DFT results

Crystal & Space group & Case & Method & Remark & Result & measured \\
\hline
ZrTiSiGe & Pmmm & - & GGA-PBE & - & a 3.832 Å; lattice constant b 3.855 Å; c-axis lattice parameter 4.658 Å; theoretical density 5.788 g/cc; mean nearest-neighbor separation 2.718 Å & - \\
Ag2In2AsF & P4mm & at 10 GPa & LDA & - & a 3.955 Å; c-axis lattice parameter 6.497 Å; theoretical density 8.814 g/cc; mean nearest-neighbor separation 2.443 Å; mean distance between the As site and its first-shell neighbors 2.411 Å & - \\
NaYbS2 & R-3m & - & PET-OMat-S (machine-learned potential) & - & average volume per atom 22.2 Å³/atom & volume = 21.68 Å³/atom (293 K, diffraction) \\
ordered Ge0.5Si0.5O2 & P2_1/c & -1% uniaxial strain along [001] & HSE06@PBE & - & calculated Eg (direct) 4.608 eV & - \\
Ni3AuSn2 & P-3m1 & - & revPBE & doubtful: it includes the strain energy of another functional's geometry & formation energy from the elements -0.10 eV atom⁻¹ & - \\
HfPtSe4 & P2/m & - & vdW-DF-C09 & - & average volume per atom 22.7 Å³/atom & - \\
Pt2HgTe3 & P-3m1 & -1% biaxial strain in the (0001) plane & r²SCAN & - & average volume per atom 25.2 Å³/atom & - \\
YGe2InTe5 & P3m1 & -3% biaxial strain in the (0001) plane & rev-vdW-DF2 & - & lattice strain Δd/d0 of the (0001) planes 2.366 % & - \\
OsFeNi6 & C2/m & - & GGA-PBEsol & - & density of states within about 0.2 eV of the Fermi energy 1.159 states/eV per atom; spin polarisation in the vicinity of the Fermi level -16.99 %; maximum spin magnetic moment on a single atom 2.906 μB & - \\
In3Ga3NSb5 & Cm & - & GGA-PBE & - & average N-site bond length (4 nearest neighbors) 2.267 Å & - \\
novgorodovaite (CaCH2O3Cl) & - & +2% biaxial strain in the (001) plane, other dimensions held & GGA-PBE & - & calculated Eg (direct) 3.685 eV & - \\
ScAlO3 & R32 & -2% uniaxial strain along [0001] & rigid-ion Morse (force field) & - & strain-induced change in total energy 3.682 meV per atom; σ (uniaxial, tension positive) -5.783 GPa & - \\